DFT results

Sc2CoZn4Pb4 (space group Pmm2); SevenNet-l3i5 (machine-learned potential); Hill shear modulus 14.76 GPa; E_VRH 40.86 GPa
rhombohedral NaNbO3 (space group R3m, rhombohedral), +1.5% biaxial strain in the (0001) plane, other dimensions held; PBE+D3(BJ)-ATM+SOC; E_strained − E_unstrained 5.767 meV atom⁻¹; mean in-plane stress (negative in compression) 4.672 GPa
monoclinic In4AlGaAs2Sb4 (space group Cm, monoclinic), -0.5% biaxial strain in the (010) plane; PBEsol; cell volume per atom 30.2 Å3/atom
PtSe2, atomically thin sheet, -0.5% uniaxial strain in its plane, at right angles to a shortest lattice vector; r2SCAN; directionally averaged hole effective mass (harmonic mean) 3.169 m₀; E_strained − E_unstrained 0.249 meV atom⁻¹; in-plane uniaxial stress (+ tensile, − compressive) -0.379 N/m
orthorhombic Mn2FeCo (space group Pmm2, orthorhombic); MACE-MPA-0 (machine-learned potential); lowest Γ-point phonon frequency excluding acoustic modes (imaginary reported as negative) 125.8 cm⁻¹
orthorhombic WTiO4 (space group Cmmm, orthorhombic), +1.5% uniaxial strain along [100]; PET-OMAD-S (machine-learned potential); E_strained − E_unstrained 3.731 meV atom⁻¹; uniaxial normal stress (compression negative) 7.317 GPa
cubic K2WAgBr6 (space group Fm-3m, cubic); PBEsol; formation energy from the elements -0.85 eV per atom
4H-ZnS (space group P63mc), +0.75% biaxial strain in the (0001) plane; PBEsol; directionally averaged hole effective mass (harmonic mean) 0.390 m₀; E_strained − E_unstrained 0.937 meV atom⁻¹; mean in-plane stress (negative in compression) 1.165 GPa [measured: unstrained ZnS (phase not stated): hole mass 0.58 m_e]
C, atomically thin sheet, -1.6% biaxial strain in its plane; AM05; E_strained − E_unstrained 18.52 meV atom⁻¹; mean in-plane stress (σxx + σyy)/2 (negative in compression) -7.193 N/m
cubic Co2RuSi (space group Fm-3m, cubic); PBE; magnetization M 1.03 μ_B/atom
orthorhombic PtPdSi2 (space group Pmc21, orthorhombic); PET-OMat-S (machine-learned potential); total energy with respect to the P21/m-ordered phase 7.691 meV atom⁻¹
HfTi3Si4 (space group Pm), Pm order with 30% unlike pairs; PBE; DOS within ~0.4 eV of EF 0.402 states/eV per atom; total energy with respect to the P21/m-ordered phase -3.802 meV atom⁻¹
tetragonal BaAl2ZrO6 (space group I-42m, tetragonal); PBE; a 5.386 Å; length of lattice vector c 7.647 Å; mass density 5.667 g/cm³; average nearest-neighbor distance 2.038 Å
CaBe2Ge2-type SrPt2As2; PBEsol; a 4.459 Å; length of lattice vector c 9.871 Å; mass density 10.62 g/cm³; average nearest-neighbor distance 2.674 Å
trigonal InGaP2 (space group P3m1, trigonal), +4.5% biaxial strain in the (0001) plane, other dimensions held; HSE06@PBE; calculated minimum direct band gap 0.877 eV [measured: unstrained InGaP2 (alloy, F-43m): band gap 1.9 eV (295 K)]
tetragonal HfCd (space group P4/nmm, tetragonal), on the lattice of TiCd; PBE; ρλ perpendicular to the c-axis 11.32 10⁻¹⁶ Ω m²; ρ0λ along c 20.15 10⁻¹⁶ Ω m²
Zn2AsI (space group P-6m2), at 0.5 GPa; rVV10; density of states at the Fermi energy 0.225 states/eV per atom; average Fermi velocity 5.334 10⁵ m/s
K3SbTe4 (space group I-43m); PBEsol; cell volume per atom 37.1 Å3/atom
monoclinic MnSiO3 (space group C2/c, monoclinic); PBE+U; cell volume per atom 12.1 Å3/atom [measured: MnSiO3 (P-1): volume 11.60 Å³/atom (diffraction)]
orthorhombic ZrSi3O8 (space group Fmm2, orthorhombic), +1.5% biaxial strain in the (100) plane; GLLB-SC; CBM effective mass 1.09 m₀
HfZrCN (space group P4/mmm), at 4.5 GPa; PBEsol; DOS within ~0.2 eV of EF 0.231 states/eV per atom; average Fermi velocity 8.584 10⁵ m/s
hexagonal NbN (space group P63mc, hexagonal); revTPSS; DOS within ~0.2 eV of EF 0.280 states/eV per atom; average Fermi velocity 2.915 10⁵ m/s; energy difference ΔE vs. the rock salt (B1) structure 300.4 meV atom⁻¹
fluorite-type PtGa2 (space group Fm-3m, cubic); r2SCAN+SOC; calculated electronic band gap 0.00 eV [measured: band gap 0 eV (CaF2 type, a metal, no gap)]
SrAg4BaO4 (space group C2); MACE-MPA-0 (machine-learned potential); lowest Γ-point phonon frequency excluding acoustic modes (imaginary reported as negative) 30.87 cm⁻¹
monoclinic PtGe3SeSTe2 (space group Pm, monoclinic); PET-OMat-S (machine-learned potential); cell volume per atom 23.2 Å3/atom
tetragonal BaNi2As2 (space group I4/mmm), at 3 GPa; PBE; a 4.114 Å; length of lattice vector c 11.60 Å; mass density 6.842 g/cm³; average nearest-neighbor distance 2.562 Å; minimum first-shell coordination distance d_min of As 2.352 Å; longest center-to-vertex distance in the As coordination polyhedron 2.352 Å [measured: BaNi2As2 (I4/mmm) at ambient pressure: a = 4.144, c = 11.656 Å (single crystal, 250 K, single-crystal X-ray diffraction)]
orthorhombic ZrTi7N4 (space group Amm2, orthorhombic), -3% uniaxial strain along [001]; PBE; longest center-to-vertex distance in the Ti coordination polyhedron 2.127 Å; average transverse strain 0.639 %
NbMoN2 (space group P-6); SevenNet-l3i5 (machine-learned potential); cell volume per atom 11.4 Å3/atom
trigonal Mn3Co6Ga2Ge (space group P-3m1, trigonal), -3% uniaxial strain along [11-20]; PBE; calculated electronic band gap 0.00 eV
trigonal Hf2GeO6 (space group P-3m1, trigonal); GW (G₀W₀@PBE); calculated minimum direct band gap 3.539 eV
orthorhombic MnFe2Pd2Ni7 (space group Pmm2, orthorhombic), -0.8% uniaxial strain along [010]; PBE; calculated electronic band gap 0.00 eV
tetragonal CaCo2PAs (space group I4mm, tetragonal); PW91 (remark: doubtful: it includes the strain energy of another functional's geometry); formation energy from the elements -0.72 eV per atom